r²SCAN gives CoF3 (R-3c, rhombohedral) a V/N of 12.0 A^3/atom. Measurements on CoF3 (R-3c) find a volume of 12.09 Å³/atom (diffraction). r²SCAN gives CsFeO2 (I-42d, tetragonal) a V/N of 18.4 A^3/atom. r²SCAN predicts that BiBe2F7 (C2/m, monoclinic) has a net spin moment of 0.00 μB per atom. r2SCANh predicts that Ag5CuPt2O8 (C2/m, monoclinic) has a calculated band gap of 1.03 eV. HSE06 predicts that KGaH4 (I4_1/amd, tetragonal) has a net spin moment of 0.00 μB per atom. r2SCAN linear response predicts that RbFePdF6 (P4/nmm, tetragonal) has a magnon bandwidth from linear-response theory of 228 meV, a Curie-Weiss temperature from linear response of -441 K, a spin stiffness D from linear-response theory of 779 meV Å² and a linear-response mean-field estimate of the Curie point of 745 K. PBE predicts that Ir2ZrGa (P6_3/mmc, hexagonal) has a ρ of 13.25 g/cm3, an energy relative to competing phases of 62 meV/atom, a cohesive energy of 6.55 eV/atom and a Fermi-level density of states of 0.53 per eV per atom. r²SCAN gives AgNiO2 (C2/m) a V/N of 11.3 A^3/atom. Experimentally, AgNiO2 (R-3m) has a volume of 11.45 Å³/atom (diffraction). HSE06 predicts that Ho2(BF4)3F3 (Pc, monoclinic) (remark: 4f levels left out) has a calculated band gap of 9.59 eV. HSE06 predicts that Cs2GeI3Cl3 (R3m, rhombohedral) has a calculated smallest direct band-gap energy E_g,dir of 1.49 eV, a ρ of 3.76 g/cm3 and an energy relative to competing phases of 55 meV/atom. PBE gives Ag3AsSe3 (R3c, rhombohedral) a formation energy from the elements of -0.10 eV/atom. In the lab, it shows a formation enthalpy of -101.8 kJ/mol (powder, 298 K, EMF with solid electrolyte). r²SCAN predicts that KPt2B2 (I4/mmm, tetragonal) has a formation energy from the elements of -0.11 eV/atom. r²SCAN gives KNi3BiS2 (R-3m, rhombohedral) a calculated band gap of 0.00 eV. a study of an altermagnet's splitting in HSE06 (with r2SCAN's k-mesh correction) predicts that Fe(OH)2Cl (P-42_1m, tetragonal) has an average altermagnetic spin splitting (HSE06) of 0.048 eV. r²SCAN gives Gd3Al2 (P4_2/mnm, tetragonal) a net spin moment of 4.95 μB per atom. As measured, Gd3Al2 (phase not stated) has a saturation moment per atom of 4.29 μB (polycrystal). r2SCAN+rVV10 gives CaPd3As2 (P6/mmm, hexagonal) a V/N of 18.4 A^3/atom.